First-principles data

Calculations on the neutral Ti vacancy in hexagonal NPdTi2 (space group P63/mmc) (32-atom cell, from the pure elements) with hybrid DFT (HSE06) (remark: doubtful: it includes the strain energy of another functional's geometry) yield a defect formation energy of 2.99 eV.
Calculations on the (110) surface of Pd2B (space group Pnnm) (6.9 Å film) with r2SCAN+SOC (remark: doubtful: it includes the strain energy of another functional's geometry) yield a surface energy of 1.46 J/m2.
Calculations on a neutral As vacancy (site 4 of 4) in Al2PAs (space group R3m) (48-atom cell) with DFT (r2SCAN) yield a net spin moment of the cell of 1 μB and a largest spin moment on one atom of 0.084 μB.
With PET-OMat-S (machine-learned potential), we obtain for the tetragonal Al5Co4Pt(110) surface (space group P4/mmm) (5.9 Å film) a surface energy of 1.94 J/m2.
Calculations on the orthorhombic Cu5GePd6(010) surface (space group Cmmm) (12.6 Å film) with DFT (PBEsol) yield a density of states within about 0.2 eV of the Fermi level of 0.323 states/eV per atom.
With DFT (r2SCAN), we obtain for the neutral O vacancy (next to 2 Fe) in cubic Fe3LiO12Sr4 (space group Im-3m) (40-atom cell) a density of states within about 0.4 eV of the Fermi level of 0.213 states/eV per atom, a spin polarisation near the Fermi level of -0.07 % and a largest spin moment on one atom of 2.739 μB.
Calculations on the tetragonal PS2Sc4Si(100) surface (space group I-4m2) (13.1 Å film) with DFT (PBEsol) yield a computed band gap of 0.00 eV.
With rMS-RPBEl, we obtain for a Pb substitutional on Sn in orthorhombic CdCu2S2Se2Sn (space group Fmm2) (1 in 4) (remark: doubtful: it includes the strain energy of another functional's geometry) a substitution energy of 0.68 eV.
With hybrid DFT (HSE06), we obtain for the neutral Ca vacancy in monoclinic BaCaGeS4 (space group P21/m) (56-atom cell, from the pure elements) (remark: doubtful: it includes the strain energy of another functional's geometry) a defect formation energy of 7.83 eV.
Calculations on a neutral Fe antisite on the Pt site (next to 5 Ni and 8 Pt) in tetragonal FeNiPt (space group P4mm) (24-atom cell) with optB86b-vdW yield a density of states within about 0.4 eV of the Fermi level of 1.139 states/eV per atom, a spin polarisation near the Fermi level of -45.86 %, a net spin moment of the cell of 32.58 μB and a largest spin moment on one atom of 3.092 μB.
With DFT (r2SCAN), we obtain for orthorhombic Ba2O4PbSr (space group Cmmm) (remark: doubtful: the cell and its end members may not have kept one structure) an energy of mixing from Ba3SrO4 and Pb3SrO4 in the Cmmm structure of -2.001 meV/atom.
With r2SCAN+D3(BJ), we obtain for a two-dimensional structure of hexagonal Te2Ti (space group P63mc) (3 layers) a work function of 4.97 eV. In the lab, Te2Ti (1T-CdI2 type, P-3m1) shows a work function of 5.5 eV ((001) face, very-low-energy electron diffraction).
Calculations on the cubic PtSbYb(110) surface (space group F-43m) (6.9 Å film) with DFT (PBEsol) yield a density of states within about 0.2 eV of the Fermi level of 4.726 states/eV per atom.
Calculations on a two-dimensional structure of MoNbS2Se2 with DFT (r2SCAN) (remark: doubtful) yield a work function of 5.70 eV.
Calculations on the orthorhombic NiRb2S2(010) surface (space group Immm) (10.7 Å film) with EV93 yield an electron affinity of 3.04 eV.
Calculations on a Mg substitutional on Ca in tetragonal CaNb2O6Sr (space group I-42m) (1 in 4) with DFT (r2SCAN) yield a lattice constant a of 5.587 Å, a lattice constant c of 8.034 Å, a mean distance from the doped site to its 8 nearest neighbours of 2.615 Å and a change in volume per atom of -1.480 %.